First-principles data

Calculations on LuCrPoO6 in P-31c with r²SCAN yield an atomic volume of 12 Å3/atom.

Calculations on Sr5Mn2N6 in C2/c with r²SCAN yield an atomic volume of 17 Å3/atom.

Calculations on CuZn3Al12 in P4/mmm with r²SCAN yield an atomic volume of 15 Å3/atom.

Calculations on Mg2IrCu3 in R-3m with r²SCAN yield an atomic volume of 14 Å3/atom.

Calculations on Cu2TiGa in Fm-3m with r²SCAN yield an atomic volume of 13 Å3/atom.

With r²SCAN, we obtain for CuNbF6 in P-31c an atomic volume of 14 Å3/atom.

With r²SCAN, we obtain for Ba2PtAg3Sn4 in P-4m2 an atomic volume of 26 Å3/atom.

Calculations on Sr4MgGa3 in Pmm2 with r²SCAN yield an atomic volume of 33 Å3/atom.

With r2SCAN+rVV10, we obtain for KCuPu2Cl8 in P-1 an atomic volume of 27 Å3/atom.

Calculations on Li2Cu2NpS4 in C2/m with r²SCAN yield an atomic volume of 19 Å3/atom.

In the lab, Os(NH3)4(NO)Cl3 (I4mm) shows a volume of 10.47 Å³/atom (diffraction). Calculations on Os(NH3)4(NO)Cl3 in I4mm with r2SCAN+rVV10 yield an atomic volume of 10 Å3/atom.

Calculations on GaTaOBr4 in C2 with r2SCAN+rVV10 yield an atomic volume of 26 Å3/atom.

Calculations on Rb2KMnF6 in I4/m with r2SCAN+U yield an atomic volume of 17 Å3/atom.

With r2SCAN+rVV10, we obtain for CaYCuTe2Se in Cmcm an atomic volume of 26 Å3/atom.

With r2SCAN+rVV10, we obtain for Sr4SbI5 in C2/m an atomic volume of 43 Å3/atom.

Calculations on Hf5Fe4Co in P4/mmm with r²SCAN yield an atomic volume of 16 Å3/atom.

Calculations on BaAu2SnBi in P21/m with r2SCAN+rVV10 yield an atomic volume of 27 Å3/atom.

With r²SCAN, we obtain for Sc3Al4Si2 in P-62m an atomic volume of 18 Å3/atom.

Calculations on C16H16FNO3 in P21 with r2SCAN+rVV10 yield an atomic volume of 9 Å3/atom.

With r²SCAN, we obtain for Ti5MoSn2 in I4/mmm an atomic volume of 18 Å3/atom.

With r²SCAN, we obtain for Sc4Rh2PtGa in R-3m an atomic volume of 17 Å3/atom.

Experiment gives Pb5Ga3F19 (I4cm) a volume of 14.15 Å³/atom (298 K, diffraction). Calculations on Pb5Ga3F19 in I4cm with r²SCAN yield an atomic volume of 14 Å3/atom.

Calculations on Zr3MnRu4 in P4/mmm with r²SCAN yield an atomic volume of 16 Å3/atom.

Calculations on Pd2AgAu3 in P4/mmm with r²SCAN yield an atomic volume of 17 Å3/atom.